When Ta5Ru in Cmmm (ε_[100] = +3%, uniaxial) is calculated with r2SCAN, the DOS near EF (about ±0.2 eV) is 0.730 states/eV per atom, the strain energy is 9.660 meV per atom and the uniaxial tensile stress (negative in compression) is 6.467 GPa. In the lab, BaIn2O4 (P21/c) at ambient pressure shows a volume of 14.68 Å³/atom (diffraction). When BaIn2O4 in Fd-3m (under 3 GPa) is calculated with MACE-MPA-0 (machine-learned potential), the cell volume per atom is 16.5 Å³/atom. When CsNa2SbSe2S2 in Fmm2 is calculated with r2SCAN+SOC, the harmonic mean of the directional hole effective masses is 1.691 m_0 and the mixing enthalpy with respect to I-42m CsNa2SbSe4 and I-42m CsNa2SbS4 is 0.242 meV per atom. When Y3LiAl2 in P4/mmm (lattice parameters set to Sc3LiAl2 values) is calculated with r2SCAN, the softest optical mode frequency at q = 0 (negative if unstable) is 98.03 cm^-1. When ordered CaS0.5Te0.5 in R3m is calculated with LDA, the cell volume per atom is 34.5 Å³/atom. We ran r2SCAN on MgCd3Zn2Se6 in P3m1 (+2.4% (11-20) biaxial strain, out-of-plane dimension fixed) and found that its strain energy is 11.36 meV per atom and its mean in-plane stress (negative in compression) is 2.734 GPa. We ran PET-OMat-S (machine-learned potential) on TaV2SiC4 in P3m1 (remark: without LO-TO splitting) and found that its maximum zone-center phonon frequency (no LO-TO splitting) is 729 cm^-1. When InBiO4 in P2/c is calculated with SOGGA11, the cell volume per atom is 13.7 Å³/atom. We ran r2SCAN on BaRuZnGe2 in I-4m2 and found that its cell volume per atom is 22.0 Å³/atom. When Zn2Mg2SeTe3 in R3m is calculated with vdW-DF-cx, the harmonic mean of the directional hole effective masses is 0.278 m_0. When Zn4SeS2Te in I-4 (-2% biaxial strain in the (100) plane) is calculated with PBEsol, the softest optical mode frequency at q = 0 (negative if unstable) is 68.61 cm^-1, the orientationally averaged electronic relative permittivity εr,∞ is 7.272 and the directionally averaged long-wavelength refractive index is 2.697. When VGaFe2 in P4/mmm is calculated with r2SCAN, the softest optical mode frequency at q = 0 (negative if unstable) is 159.8 cm^-1. When Ba2GaNbO6 in Fm-3m is calculated with r2SCAN+D3(BJ)-ATM, the static dielectric constant is 31.1. When Ca2MgN2 in C2/m is calculated with r2SCAN, the mass per unit volume is 2.534 g/cc, the average nearest-neighbor distance ⟨dNN⟩ is 2.169 angstrom, the a is 11.36 angstrom, the b-axis lattice constant is 4.867 angstrom, the lattice parameter c is 7.267 angstrom and the β (conventional cell) is 120.2 deg. Measurements on MnCo2Si (Fm-3m) find a band gap of 0 eV (full-Heusler, metallic, no gap). When Heusler MnCo2Si in Fm-3m is calculated with r2SCAN, the theoretical band gap is 0.00 eV. We ran PBEsol on Ga3PAs2 in P3m1 (+1.5% strain along [0001], no Poisson relaxation) and found that its theoretical minimum direct energy gap is 0.610 eV.